DFT results

| compound | symmetry | system | experiment | functional | remark | result |
|---|---|---|---|---|---|---|
| CsH₂I | Pmmn, no. 59 | (001) in-plane biaxial strain of +0.8% | - | DFT (PBEsol) | - | calculated Eg 4.3 eV |
| Ti₄CoCu₃ | P4mm, no. 99 | - | - | PBEsol+DMFT | - | largest paramagnetic-state d-shell local moment at long times 0.350 μ_B; max. d-shell μ_inst 1.673 μ_B; quasiparticle mass renormalisation 1.286 |
| Ta₂Sn₂S₇Se | P3m1, no. 156 | -1.5% strain applied along the [112̄0] axis | - | rVV10 | - | DOS near EF (about ±0.4 eV) 0.338 states/eV per atom; strain energy 1.776 meV per atom; applied uniaxial stress (σ > 0 for tension) -1.810 GPa |
| Ti₃Ru₂Ga | P4/mmm, no. 123 | - | - | MACE-MPA-0 (machine-learned potential) | - | E_form -0.6 eV/atom |
| CsTlSnF₆ | P312, no. 149 | - | - | PET-MAD-S 1.6 (machine-learned potential) | - | Hill shear modulus 5.51 GPa; VRH Young's modulus 14.88 GPa; second-order elastic constant C11 36.67 GPa; second-order elastic constant C12 28.62 GPa; second-order elastic constant C13 11.72 GPa; second-order elastic constant C33 12.15 GPa |
| Ta₄Nb₃W | P4/mmm, no. 123 | - | - | PET-OMat-S (machine-learned potential) | - | E_form 0.0 eV/atom |
| KLi₂Bi | Pmmn, no. 59 | - | - | HSE06 hybrid DFT | - | calculated Eg 0.8 eV |
| TlNbO₄ | Pnc2, no. 30 | - | - | DFT (PBEsol) | - | calculated Eg^dir 2.041 eV |
| Ni2In-type MnCoGe | - | (101̄0) in-plane biaxial strain of +2.4% | - | HSE06 hybrid DFT | - | calculated Eg 0.0 eV |
| CdZnSe₂ | P4̄m2, no. 115 | - | - | DFT (PBEsol) | doubtful | ⟨ε∞⟩ 8.562; direction-averaged n(0) 2.926 |
| ZrTaGaC | P3̄m1, no. 164 | - | - | DFT (PBEsol) | - | incompressibility 169 GPa |
| HfVTi₂N₄ | Pmmm, no. 47 | - | - | r2SCAN meta-GGA | - | calculated Eg 0.0 eV |
| NbNiCo₄ | F4̄3m, no. 216 | with the lattice vectors of NbIrCo₄ | - | r2SCAN meta-GGA | - | lowest Γ-point phonon frequency excluding acoustic modes (imaginary reported as negative) 96.92 cm-1 |
| Ca₂RuRhGe₂ | P4̄m2, no. 115 | - | - | PET-OMat-S (machine-learned potential) | - | second-order elastic constant C44 30.01 GPa; ν_VRH 0.246; speed of sound (longitudinal, polycrystalline) 4.499 km/s; transverse sound velocity vt of the polycrystalline aggregate 2.612 km/s; Debye temperature ΘD from the average sound velocity 313.6 K |
| WNb | R3, no. 146 | - | - | DFT (PBEsol) | - | phonon-induced electrical resistivity parallel to the basal plane at room temperature 66.28 μΩ cm; c-axis electron-phonon resistivity at room temperature 64.50 μΩ cm; electron-phonon coupling strength λ 0.564; mean free path le of conduction electrons at room temperature 2.856 nm |
| WVS₂Se₂ | P3m1, no. 156 | - | - | LDA (VWN) | - | DOS near EF (about ±0.2 eV) 0.479 states/eV per atom; spin polarization near the Fermi level -15.34 %; largest atomic spin magnetic moment 0.391 μ_B |
| Cu₂CdGeSSe₃ | Cm, no. 8 | pressurized to 3 GPa | - | r2SCAN meta-GGA | - | lattice constant a 7.956 Å; b-axis length 7.980 Å; lattice parameter c 6.660 Å; crystallographic density Dx 5.656 g/cm³; mean nearest-neighbour distance 2.326 Å; shortest bond length from S to its first coordination sphere 2.235 Å |
| SrPdH₆ | R3̄m, no. 166 | -0.75% strain applied along the [0001] axis | - | DFT (PBEsol) | - | strain energy 0.092 meV per atom; applied uniaxial stress (σ > 0 for tension) -0.398 GPa |
| RuIr | P4/nmm, no. 129 | with the lattice vectors of RuNi | - | PBEsol+SOC | - | DOS near EF (about ±0.2 eV) 0.761 states/eV per atom; mean magnitude of the group velocity on the Fermi surface 7.009 10⁵ m/s |
| TiZnGa | P6̄m2, no. 187 | - | - | LDA (VWN) | - | DOS near EF (about ±0.2 eV) 0.448 states/eV per atom; mean magnitude of the group velocity on the Fermi surface 3.421 10⁵ m/s |
| α-rhombohedral elemental boron | - | -0.75% strain applied along the [112̄0] axis | unstrained B (phase not stated): band gap 1.55 eV (298 K) | rMS-RPBEl | - | calculated Eg 1.4 eV |
| CsPSSe2 | Immm | +1.6% uniaxial strain along [100], other dimensions held | - | DFT (PBEsol) | - | lowest Γ-point phonon frequency excluding acoustic modes (imaginary reported as negative) 27.55 cm-1 |
| CdZn₃O₄ | P4̄m2, no. 115 | - | - | PBEsol on HSE06 bands with spin–orbit coupling | - | directionally averaged electron mobility at room temperature 296.2 cm2/V·s; electron mobility (⊥ c, 300 K) 296.5 cm2/V·s; μe,∥c (300 K) 295.6 cm2/V·s |
| La4Ti3O12 | R-3 | +2.25% biaxial strain in the (0001) plane | unstrained La4Ti3O12 (R-3): band gap 3.9 eV (powder, diffuse reflectance) | DD-RSH-CAM | - | calculated Eg^dir 5.403 eV |